Computed values

When In2Bi2Se5 [P-3m1] (-3% biaxial strain in the (0001) plane) is calculated with rVV10 (remark: without LO-TO splitting), the highest optical phonon frequency at Γ is 169 1/cm.
We ran PBEsol on CdPb3S3Se [R3m] (remark: without LO-TO splitting) and found that its highest optical phonon frequency at Γ is 235 1/cm.
When intermetallic IrPt [Pmma] (at the lattice parameters of CoPt) is calculated with HSE06 (remark: without LO-TO splitting), the highest optical phonon frequency at Γ is 208 1/cm.
We ran r2SCAN on intermetallic TiPtCoAl [F-43m] (remark: not the ground state; without LO-TO splitting) and found that its highest optical phonon frequency at Γ is 307 1/cm.
When chalcopyrite silver gallium telluride (-2.25% strain applied along the [110] axis) is calculated with PBEsol (remark: without LO-TO splitting), the highest optical phonon frequency at Γ is 204 1/cm.
When hexagonal Sb2Te (biaxially strained by +3% in the (0001) plane) is calculated with r²SCAN+D3(BJ) (remark: without LO-TO splitting), the highest optical phonon frequency at Γ is 164 1/cm. In experiments on Sb2Te (P-3m1), the highest zone-centre phonon is 162 cm⁻¹ (film, Raman at room temperature).
We ran PBEsol on intermetallic LaPdZn2Al [Imm2] (remark: without LO-TO splitting) and found that its highest optical phonon frequency at Γ is 270 1/cm.
When Lu2Y2GaN5 (lutetium yttrium gallium nitride) [R-3m] is calculated with PBE0 (remark: without LO-TO splitting), the highest optical phonon frequency at Γ is 618 1/cm.
We ran PET-OMat-S (machine-learned potential) on CoIn2SnBi [P3m1] (remark: without LO-TO splitting) and found that its highest optical phonon frequency at Γ is 185 1/cm.
When 2H-SiC [P63mc] (+4.5% shear strain between [1-100] and [11-20]) is calculated with r2SCAN (remark: without LO-TO splitting), the highest optical phonon frequency at Γ is 848 1/cm. In experiments on unstrained SiC (3C (zinc blende), F-43m), the highest zone-centre phonon is 797.5 cm⁻¹ (292 K, FTIR reflectance).
We ran PBEsol on PbGe2Si5 [I-42m] (remark: without LO-TO splitting) and found that its highest optical phonon frequency at Γ is 481 1/cm.
When AuSiP2 [P-4m2] is calculated with PBEsol (remark: without LO-TO splitting), the highest optical phonon frequency at Γ is 482 1/cm.